According to r2SCAN meta-GGA, Al2Cu2TeSeS2 (P1) has a formation enthalpy of -0.75 eV/atom.

According to GGA-PBEsol, CaLaAgSe3 (P21/m) (remark: without LO-TO splitting) has a highest-frequency Γ mode without LO–TO splitting of 189 cm-1.

At the HSE06 hybrid DFT level, the (110) NiIr3 surface (Pmmm) (6.5 Å film) shows a calculated energy gap of 0.00 eV.

At the HSE06 hybrid DFT level, NiLaO6I (P312) (remark: doubtful) shows a hole effective mass (harmonic mean over directions) of 4.327 m_e.

At the GGA-PBEsol level, the (010) TaLaN2O surface (P21/m) (3.9 Å film) shows an E_vac − E_VBM of 4.24 eV.

At the CHGNet 0.3.0 (machine-learned potential) level, the (010) surface of VCoGe (Pnma) (5.5 Å film) shows a specific surface energy of 1.44 J/m².

At the r²SCAN+rVV10 level, the (10-10) surface of BaMnP2Se8 (P-3) (15.8 Å film) shows an E_vac − E_VBM of 5.93 eV.

At the r2SCAN meta-GGA level, a slab cut parallel to the (100) plane of NiTiBaAs2 (about 12 Å thick, with Hf for the outermost Ti) shows a density of states within about 0.2 eV of the Fermi energy of 0.249 states/eV per atom, a spin polarization near the Fermi level of -6.29 % and a largest on-site spin moment of 0.386 μB.

At the HSE06 hybrid DFT level, the (100) surface of ScCuSSe (C2/m) (18.6 Å film) shows a calculated energy gap of 1.71 eV.

According to DFT-LDA, a neutral As vacancy (site 1 of 2) in Y4As3Te (P63/mmc) (48-atom cell, from the pure elements) (remark: doubtful: it includes the strain energy of another functional's geometry) has a defect formation energy of 4.13 eV.

According to HSE06 hybrid DFT, a substitutional Fe impurity at the Ni site (Fe_Ni) in Ga3NiCa3 (P-1) (1 in 4) has a density of states within about 0.4 eV of the Fermi energy of 0.477 states/eV per atom, a spin polarization near the Fermi level of 1.47 %, a total spin moment m_s of the cell of 2.557 μB and a largest on-site spin moment of 3.006 μB.

According to HISS+SOC, a (11-20) film of Mg2YAs2 (about 11 Å thick (on the ordered crystal's own axes), with In for the outermost Mg) has a density of states within about 0.2 eV of the Fermi energy of 0.263 states/eV per atom.

According to r2SCAN meta-GGA, the (100) TcKRb2O4 surface (I-4) (9.5 Å film) has an E_vac − E_VBM of 2.94 eV.

At the HSEsol level, a neutral Ge vacancy (V_Ge) (next to 3 Ge and 1 Si) in SnGe5Si8 (Cm) (42-atom cell) (remark: doubtful: a hybrid seldom loses a moment, so this one has probably kept a false state from its start) shows a total spin moment m_s of the cell of 0.000 μB and a largest on-site spin moment of 0.000 μB.

According to HSE06@PBE, InMgBr3 (Pnma) has a calculated energy gap of 2.60 eV.

According to N12, the (110) Pd4Mn surface (I4/m) (4.3 Å film) (remark: not the ground state) has a vacuum work function of 4.42 eV.

According to HSE06 hybrid DFT, the (111) L12 titanium trialuminide surface (Pm-3m) (11.4 Å film) has a vacuum work function of 4.42 eV.

At the GGA-PBEsol level, Mg2SiGeO6 (Cm) shows a Debye characteristic temperature from elastic data of 500.4 K.

At the GGA-PBEsol level, the (010) InTi3N surface (C2/m) (6.2 Å film) shows a specific surface energy of 1.80 J/m².

According to r²SCAN+D3(BJ)+SOC, Cu5Au (Cmmm) has a density of states within about 0.2 eV of the Fermi energy of 0.288 states/eV per atom.

At the vdW-DF3-opt1 level, a neutral Pb vacancy (V_Pb) (next to 7 F) in Pb7F12Cl2 (P-6) (42-atom cell) shows a calculated E_gap (HOMO-LUMO) of 1.712 eV.

According to SevenNet-0 (machine-learned potential), the (10-10) Fe3W2P surface (P63/mmc) (4.1 Å film) has a specific surface energy of 2.91 J/m².

At the PBEsol+D3(BJ) level, I substituting for Se (site 1 of 2) in Cu3PS2Se2 (Pmn21) (1 in 8) shows a calculated E_gap (HOMO-LUMO) of 0.035 eV.

At the DD-PBE0 level, a neutral native O interstitial (O_i) in AuRbI4O12 (C2) (36-atom cell) shows a calculated largest energy gap near the Fermi level of 3.594 eV and a calculated E_gap (HOMO-LUMO) of 3.594 eV. In experiments on undoped AuRbI4O12 (C2), the band gap is 2.5 eV.